With BLYP, we obtain for cubic yttrium platinum bismuthide (space group F-43m, no. 216) a Voigt–Reuss–Hill shear modulus of 35.14 GPa, an isotropic Young's modulus in the Voigt–Reuss–Hill (VRH) scheme of 91.78 GPa, a c11 of 125.7 GPa, a c12 of 55.36 GPa, a c44 of 35.13 GPa and a ν_VRH of 0.306. Calculations on HfZrN2 (space group C2/m) (+2% uniaxial strain along [100]) with PBE yield a volume of 12 Å³ per atom. Calculations on CrTiCN (space group Cm) (+1.2% biaxial strain in the (001) plane) with PBEsol yield a calculated energy band gap of 0.0 eV. With rigid-ion Morse (force field), we obtain for karrooite (magnesium dititanate) (sheared by +6.75% between the [010] and [001] axes) an E(ε) − E(0) of 10.86 meV atom⁻¹ and a shear stress τ of 4.496 GPa. With r2SCAN, we obtain for rhombohedral CuZn2GaSe4 (space group R3m, no. 160) ((0001) in-plane biaxial strain of +1%) an electronic DOS in a window of about ±0.2 eV centered on the Fermi energy of 0.236 states/eV per atom, an E(ε) − E(0) of 1.833 meV atom⁻¹ and an average in-plane normal stress (+ tensile, − compressive) of 1.264 GPa. With AM05, we obtain for rhombohedral Cd3MgS3Se (space group R3m, no. 160) a calculated lowest direct bandgap of 1.464 eV. Calculations on cubic Cd2HfZrO6 (space group Fm-3m, no. 225) with PBEsol yield a formation energy per atom of -2.2 eV atom⁻¹. With r²SCAN+rVV10, we obtain for trigonal TiMoS3Te (space group P3m1, no. 156) an electronic DOS in a window of about ±0.2 eV centered on the Fermi energy of 0.481 states/eV per atom, a spin polarization ratio near the Fermi energy of 62.48 % and a maximum atom-resolved spin moment of 0.488 μ_B. Calculations on rhombohedral Pb2SnTiO6 (space group R3m, no. 160) ((0001) in-plane biaxial strain of -2%) with PBE yield an E(ε) − E(0) of 10.33 meV atom⁻¹ and an average in-plane normal stress (+ tensile, − compressive) of -5.987 GPa. Calculations on Mg4ZnO5 (space group R-3m) (+3% biaxial strain in the (10-10) plane, other dimensions held) with rigid-ion Morse (force field) yield an E(ε) − E(0) of 20.02 meV atom⁻¹ and an average in-plane normal stress (+ tensile, − compressive) of 10.49 GPa. Calculations on hexagonal Ti2SiGe (space group P-6m2, no. 187) ((0001) in-plane biaxial strain of -2.4%) with r2SCAN yield a volume of 17 Å³ per atom. Calculations on cubic SrTiO3 (space group Pm-3m) (+1.6% uniaxial strain along [111], other dimensions held) with PET-OMAD-S (machine-learned potential) (remark: without LO-TO splitting) yield a highest phonon wavenumber at q = 0 (without LO–TO splitting) of 513 cm^-1. As measured, unstrained SrTiO3 (cubic perovskite, Pm-3m) has a highest zone-centre phonon of 546 cm⁻¹ (earlier experimental reports). With PBE, we obtain for a 2D sheet of W2S3Se (isotropic in-plane strain of +1%) (remark: doubtful) an ionization energy of 5.7 eV. Calculations on monoclinic ScCu2InO4 (space group C2/m, no. 12) ((010) in-plane biaxial strain of -4.5%) with LDA yield a calculated lowest direct bandgap of 1.371 eV. Calculations on SnMoS4 (space group P-6m2) (-1.2% biaxial strain in the (0001) plane) with vdW-DF-C09 yield an E(ε) − E(0) of 4.426 meV atom⁻¹ and an average in-plane normal stress (+ tensile, − compressive) of -3.046 GPa. With MACE-MPA-0 (machine-learned potential), we obtain for Ti2MoN3 (space group P-3m1) a bulk modulus B_0 of 254 GPa.